Formula, Space group, Case, Theory, Remark, Result, measured
Ta3NbC4, Pmmm, -, GGA-PBE, -, atomic volume 11.2 A^3/atom, -
Sb2SSeI2, -, 2D sheet, PBE+D3, -, conduction-band effective mass 0.47 m₀, -
Ca3ZnF8, "Cmmm, No. 65", "biaxially strained by -3.6% in the (100) plane, cell otherwise fixed", PBE+U, doubtful, hole effective mass (harmonic mean over directions) 5.186 m₀, -
BaTiSe3, Amm2, -, MACE-MPA-0 (machine-learned potential), -, compression modulus 39 GPa, -
HfSn3O8, "Cm, No. 8", -, revPBE, -, calculated min. direct gap 2.069 eV, -
Mg2YTaO6, "P4/mmm, No. 123", -, GGA-PBEsol, -, conduction-band effective mass 0.23 m₀, -
molybdenum(IV) sulfide, -, "2D sheet, uniaxial strain of +1% parallel to the shortest primitive vector", LDA, -, frequency of the lowest Γ-point optical mode (negative values denote imaginary frequencies) 288.2 cm-1, -
ordered W0.5Mo0.5Ru3, "P-6m2, No. 187", uniaxially strained by +1% along [0001], PET-OMAD-S (machine-learned potential), -, ΔE vs. the undeformed cell 2.049 meV/atom; uniaxial stress σ (positive in tension) 4.721 GPa, -
Co2AlO4, Fd-3m, -, GGA-PBEsol, -, ΔEf -1.58 eV atom⁻¹, -
ZnI2O6, "P2_1, No. 4", under biaxial strain of +0.75% in the (001) plane, GGA-PBEsol, -, ΔE vs. the undeformed cell 0.131 meV/atom; average of the two in-plane principal stresses (tension taken as positive) 0.447 GPa, -
La2MoN2O2, "P-6m2, No. 187", -, MACE-MPA-0 (machine-learned potential), -, frequency of the lowest Γ-point optical mode (negative values denote imaginary frequencies) 11.18 cm-1, -
LuSi2NbO8, "I-4m2, No. 119", -, GGA-PBEsol, -, cell parameter a 6.592 Å; cell parameter along the c axis 5.926 Å; calculated density 5.829 g/cm³; average nearest-neighbor distance ⟨dNN⟩ 1.714 Å; shortest bond length from O to its first coordination sphere 1.628 Å; longest O–X distance (X = first-shell neighbor) 1.640 Å, -
Ba3SnTa2O9, "P-3m1, No. 164", -, r²SCAN, doubtful, conduction-band effective mass 1.44 m₀, -
Hf3Ru3As2P, "P-6, No. 174", -, PET-MAD-S 1.6 (machine-learned potential), -, c44 75.62 GPa, -
ordered Hf0.25Zr0.5Ti0.25O2, "P-4m2, No. 115", -, SevenNet-0 (machine-learned potential), -, atomic volume 11.2 A^3/atom, -
Sc5PtSb3, "P6_3/mcm, No. 193", under biaxial strain of -1.5% in the (0001) plane, GGA-PBE, -, cell parameter a 8.591 Å; cell parameter along the c axis 6.131 Å; calculated density 6.655 g/cm³; average nearest-neighbor distance ⟨dNN⟩ 2.871 Å; shortest bond length from Sc to its first coordination sphere 2.703 Å; longest Sc–X distance (X = first-shell neighbor) 3.272 Å, -
zinc silicon nitride, "R3m, No. 160", same cell size and shape as ZnGeN2, GGA-PBE, -, calculated energy gap 0.30 eV, -
CdMnPI, "Cm, No. 8", under biaxial strain of -1% in the (001) plane, optB86b-vdW, -, calculated energy gap 0.00 eV, -
fcc nickel, -, -, GGA-PBEsol, -, compression modulus 228 GPa, bulk modulus = 177.3 GPa (fcc)
Au4In3Sn, "Pmm2, No. 25", under biaxial strain of +1.5% in the (010) plane, PET-OMat-S (machine-learned potential), -, atomic volume 22.1 A^3/atom, -
PbSi3C4, "Amm2, No. 38", -, GGA-PBEsol, -, ΔEf 0.33 eV atom⁻¹, -
Na6PBi, P-6m2, "+2.25% biaxial strain in the (0001) plane, other dimensions held", PBEsol0, -, calculated energy gap 0.92 eV, -
silver(I) sulfide, "Cmcm, No. 63", under biaxial strain of -2.4% in the (100) plane, GGA-PBE, -, atomic volume 20.3 A^3/atom, unstrained Ag2S (P21/c): volume = 18.93 Å³/atom (diffraction)
AgMg2GaSe4, "Pmn2_1, No. 31", under biaxial strain of +1.2% in the (010) plane, GGA-PBEsol, -, conduction-band effective mass 0.13 m₀, -